Computed values

orthorhombic intermetallic WMoIrNi (#47) by GGA-PBEsol => heat of formation -0.15 eV/atom
tetragonal barium mercury fluoride (BaHgF₄) (#123) by r2SCAN+D3(BJ) => volume per atom 16.7 Å³/atom
Ga4P2AsSb (I-42m) by rMGGAC => CBM effective mass 0.20 m_0
L12 Fe3Pt (Pm-3m) by r²SCAN => lattice parameter a 3.744 Å, ρ_calc 11.47 g/cc, mean nearest-neighbour distance 2.647 Å, distance from iron to the closest atom in its first coordination shell 2.647 Å, distance from Fe to its farthest first-shell neighbor 2.647 Å; vs lab value: a = 3.72 Å
Sc2AsTe (P63/mmc) by SCAN => calculated band-gap energy 0.00 eV
hexagonal intermetallic MgPd₂Ag₃ (#191) by r²SCAN (remark: without LO-TO splitting) => top zone-centre optical mode 284 cm^-1
trigonal gallium aluminum nitride (GaAl₂N₃) (#164), under an applied pressure of 8 GPa by r²SCAN => change in cell volume -2.792 %
cubic intermetallic Pd₂AgZn (#225), under an applied pressure of 4 GPa by GGA-PBEsol => calculated band-gap energy 0.00 eV
tetragonal intermetallic Mo₂RhAl (#123) by vdW-DF2 => heat of formation -0.26 eV/atom
cubic intermetallic YCu₂In (#225), in the unit cell of HfCu₂In by HSE06 => calculated band-gap energy 0.00 eV
tetragonal ordered Cs₀.₂₅K₀.₂₅Rb₀.₅MgAs (#107) by r2SCAN+D3(BJ)-ATM+SOC => harmonic average of the effective mass of holes over crystal directions 0.660 m_0
tetragonal intermetallic AgTi₄ (#139) by GGA-PBEsol => heat of formation -0.02 eV/atom
cubic boron monophosphide, under uniaxial strain of -1% in the [110] direction by CHGNet 0.3.0 (machine-learned potential) => volume per atom 11.7 Å³/atom; vs lab value: unstrained BP (F-43m): volume 11.68 Å³/atom (diffraction)
rhombohedral intermetallic AuCd (#166) by SCAN+rVV10 => N(E) within ~0.2 eV of EF 0.305 states/eV per atom
cubic intermetallic WV (#227) by HSE06 (remark: doubtful: it includes the strain energy of another functional's geometry) => heat of formation -0.07 eV/atom
tetragonal zinc thallium selenide (ZnTl₂Se₄) (#121) by PET-MAD-S 1.6 (machine-learned potential) => lowest ω_opt(Γ) (< 0 if imaginary) 46.23 cm^-1, average lattice thermal conductivity at room temperature 3.125 W/m-K, lattice thermal conductivity perpendicular to the c axis at room temperature 3.110 W/m-K, c-axis κ_lat at room temperature 3.156 W/m-K, lattice thermal conductivity (κxx + κyy + κzz)/3 at room temperature with one isotope per element 3.153 W/m-K
HfTiNbN3 (I4mm), at 4.5 GPa by SevenNet-0 (machine-learned potential) => volume per atom 10.8 Å³/atom
CsVCl6 (R-3) by GGA-PBEsol (remark: doubtful) => harmonic average of the effective mass of holes over crystal directions 2.197 m_0
orthorhombic intermetallic CaPdZn (#74) by GGA-PBEsol => N(E) within ~0.2 eV of EF 0.553 states/eV per atom, Voigt–Reuss–Hill shear modulus 29.06 GPa, Hill Young's modulus EH 77.91 GPa, direction-averaged Drude plasma frequency 4.978 eV, (ρλ)_avg over directions 11.67 10⁻¹⁶ Ω m², Hill-averaged Poisson ratio 0.341
trigonal intermetallic PdAu₂Cu₉ (#164) by GGA-PBEsol => volume per atom 12.6 Å³/atom
cubic intermetallic ZrNbW₄ (#216) by PET-OMAD-S (machine-learned potential) => heat of formation -0.04 eV/atom
tetragonal intermetallic Mg₂TaIn (#123) by r²SCAN => ρ_calc 7.357 g/cc, mean nearest-neighbour distance 2.986 Å, lattice parameter a 4.223 Å, unit-cell parameter c 4.358 Å, average distance from the Ta site to its 12 nearest neighbors 3.018 Å
monoclinic zinc tin bismuth arsenide (Zn₂Sn₂Bi₃As) (#5) by HISS => volume per atom 31.5 Å³/atom
monoclinic CaRu₂S₂O₄ (#5) by MACE-MPA-0 (machine-learned potential) (remark: doubtful: it relaxed to a cell whose proportions differ from the given one's by over 8%) => Voigt–Reuss–Hill shear modulus 29.92 GPa, Hill Young's modulus EH 77.99 GPa, maximum zone-centre phonon frequency ω_max of the modelled cell 542.8 cm^-1, enthalpy of mixing ΔH_mix from the P-31m end members CaRu₂O₆ and CaRu₂S₆ -5.109 meV/atom, Hill-averaged Poisson ratio 0.303, speed of sound (longitudinal, polycrystalline) 4.845 km/s